We ran r²SCAN on ordered Ta0.5Nb0.5WS4 (P1, triclinic) (remark: doubtful: the average over energy may be far from the value at the Fermi level itself, and can even change the other way) and found that its density of electronic states g(E) within roughly 0.4 eV on either side of the Fermi level is 0.373 states/eV per atom.
When YHfC4 (yttrium hafnium carbide) (Pmmm, orthorhombic) (-0.5% biaxial strain in the (001) plane) is calculated with PBEsol, the calculated band-gap energy is 0.00 eV.
When CuGaSSe (P3m1) is calculated with PBE, the mean atomic volume is 21.6 Å³ per atom.
We ran PBEsol on Hf2TiN2O (I4/mmm) (at 4 GPa) and found that its volume change is -1.387 %.
When zinc-blende germanium carbide (F-43m, cubic) (-1.5% biaxial strain in the (110) plane) is calculated with GLLB-SC, the directional harmonic mean hole mass ⟨1/mh*⟩⁻¹ is 0.360 m0.
When intermetallic Ni2Cu3 (C2/m, monoclinic) (+1% biaxial strain in the (001) plane) is calculated with PBE, the longest Cu bond length in the first coordination shell is 2.565 Å and the relative change in the (001) interplanar spacing is -1.067 %.
When GaAl5As6 (gallium aluminum arsenide) (Cm, monoclinic) is calculated with LDA, the calculated lowest direct bandgap is 1.069 eV.
When YLaAl2O6 (P-3m1) is calculated with PBE, the bulk elastic modulus is 156 GPa.
We ran PBE on HfZr2N3 (hafnium zirconium nitride) (C2/m, monoclinic) (Immm order) and found that its density of electronic states g(E) within roughly 0.4 eV on either side of the Fermi level is 0.313 states/eV per atom.
When ordered Hf0.5Ti0.5SeTe (P3m1, trigonal) (-1.5% biaxial strain in the (0001) plane) is calculated with rev-vdW-DF2, the density of electronic states g(E) within roughly 0.2 eV on either side of the Fermi level is 0.314 states/eV per atom, the elastic strain energy is 3.930 meV per atom and the mean in-plane normal stress in the tension-positive convention is -1.631 GPa.
When tungsten dioxide (P42/mnm, tetragonal) (on the lattice of SnO2) is calculated with PBE, the bulk elastic modulus is 168 GPa.
When a sheet of ZrS2 (+1.5% uniaxial strain along a shortest lattice vector) is calculated with PBE, the calculated lowest direct bandgap is 1.596 eV.
When ordered Sc0.5In0.5N (P-6m2, hexagonal) is calculated with PET-OMat-S (machine-learned potential), the lowest optical phonon frequency at Γ (imaginary shown as negative) is 134.2 cm-1.
When MnTe (P63/mmc) is calculated with AM05, the mean atomic volume is 21.4 Å³ per atom. In experiments on MnTe (Fm-3m), the volume is 26.73 Å³/atom (diffraction).
We ran revPBE+D3(BJ) on ordered Cs0.5Na0.5O4I (R-3m, rhombohedral) and found that its directional harmonic mean hole mass ⟨1/mh*⟩⁻¹ is 3.567 m0.
When intermetallic TiZr2Zn (R-3m, rhombohedral) is calculated with PBE, the magnetic moment is 0.00 μ_B/atom.